{"compound": "orthorhombic O6PbSrTi2", "space_group": "#25", "method": "PBE0", "calculated Eg^dir [eV]": 4.256}
{"compound": "wurtzite silicon carbide", "system": "(0001) in-plane biaxial strain of +0.75%", "method": "Vashishta (force field)", "atomic volume [A^3/atom]": 10.3, "experiment": "unstrained SiC (P63mc): volume = 10.34 Å³/atom (diffraction)"}
{"compound": "orthorhombic IrPdSi2", "space_group": "#31", "method": "PBE", "atomic volume [A^3/atom]": 14.7}
{"compound": "rhombohedral zinc tin nitride", "space_group": "#160", "method": "PBEsol", "atomic volume [A^3/atom]": 13.7}
{"compound": "SSeZr", "system": "two-dimensional (2D) nanosheet", "method": "HSE06", "remark": "doubtful", "E_vac − E_VBM [eV]": 6.33}
{"compound": "Al2SSe", "system": "two-dimensional (2D) nanosheet, biaxially strained in plane by +2%", "method": "LDA", "lowest zone-center optical phonon frequency (negative if imaginary) [cm-1]": 73.58}
{"compound": "rhombohedral N8Si3Zr3", "space_group": "#146", "method": "PBE", "calculated bandgap [eV]": 2.52}
{"compound": "trigonal Al2GaN4Sc", "space_group": "#156", "method": "PBE", "remark": "doubtful", "hole effective mass (harmonic mean over directions) [m_e]": 0.936}
{"compound": "boron antimonide", "system": "two-dimensional (2D) nanosheet", "method": "revPBE+D3(BJ)", "E_vac − E_VBM [eV]": 4.53}
{"compound": "monoclinic CoNa2O4Ru", "space_group": "#12", "system": "(100) in-plane biaxial strain of +1.6%", "method": "PBE", "atomic volume [A^3/atom]": 11.1}
{"compound": "monoclinic SSe5Te2Zr4", "space_group": "#6", "method": "PBE+D3(BJ)", "DOS within ~0.4 eV of EF [states/eV per atom]": 0.456}
{"compound": "tetragonal AlGa2N4Sc", "space_group": "#111", "method": "MACE-MPA-0+D3(BJ) (machine-learned potential)", "B0 [GPa]": 169}
{"compound": "monoclinic Cd5S5SeZn", "space_group": "#3", "method": "PBEsol", "formation enthalpy [eV atom⁻¹]": -0.63}
{"compound": "cubic NiZn3", "space_group": "#221", "system": "same cell size and shape as NiPt3", "method": "PBE", "DOS within ~0.2 eV of EF [states/eV per atom]": 0.387, "average vF [10⁵ m/s]": 8.795, "highest spin moment of any atom [Bohr magnetons]": 0.000}
{"compound": "tetragonal BiGeSbSe4", "space_group": "#119", "method": "r2SCAN", "remark": "doubtful: it includes the strain energy of another functional's geometry", "formation enthalpy [eV atom⁻¹]": -0.17}
{"compound": "monoclinic N4O6Ti5Zr", "space_group": "#8", "system": "(001) in-plane biaxial strain of -0.5%", "method": "PBE", "first-shell Zr bond distance (max.) [Å]": 2.273, "strain perpendicular to the (001) plane [%]": 0.328}
{"compound": "Fe5Co4Pt", "space_group": "P4/mmm", "method": "optB88-vdW", "DOS within ~0.2 eV of EF [states/eV per atom]": 0.777, "spin polarization near the Fermi level [%]": -59.08, "highest spin moment of any atom [Bohr magnetons]": 2.777}
{"compound": "cubic cobalt", "space_group": "#225", "method": "LDA", "elastic-constant Debye temperature TD [K]": 562.2, "experiment": "Debye temperature = 410 K (cubic)"}
{"compound": "monoclinic Se7TeW4", "space_group": "#8", "system": "+0.8% [010] uniaxial strain", "method": "PBE+D3(BJ)", "first-shell W bond distance (max.) [Å]": 2.712, "mean lateral strain ε_lat [%]": -0.134}
{"compound": "rhombohedral strontium nitride bromide", "space_group": "#166", "system": "same cell size and shape as Sr2NCl", "method": "PBE", "lowest zone-center optical phonon frequency (negative if imaginary) [cm-1]": 91.63, "direction-averaged optical dielectric constant": 5.098, "direction-averaged n(0)": 2.258}
{"compound": "chalcopyrite MgSiP2", "space_group": "I-42d", "system": "-1.6% uniaxial strain along [001]", "method": "PBEsol", "remark": "without LO-TO splitting", "highest Γ-point phonon frequency [cm-1]": 483}
{"compound": "Fe5B2Si", "space_group": "I4/mcm", "system": "-2.4% biaxial strain in the (001) plane", "method": "AM05", "net magnetic moment μ [μB per atom]": 1.04, "experiment": "unstrained Fe5B2Si (tetragonal Cr5B3-type, I4/mcm): saturation moment per atom = 1.169 μB (powder, 10 K, M(H) magnetisation)"}
{"compound": "alpha-tin monosulfide", "space_group": "#62", "system": "(100) in-plane biaxial strain of +1.5%", "method": "rev-vdW-DF2", "atomic volume [A^3/atom]": 25.1, "experiment": "unstrained SnS (Pnma): volume = 24.54 Å³/atom (diffraction)"}
{"compound": "trigonal AlBN2", "space_group": "#156", "system": "-3.6% biaxial (0001) strain at constant perpendicular cell length", "method": "PW91", "calculated Eg^dir [eV]": 5.137}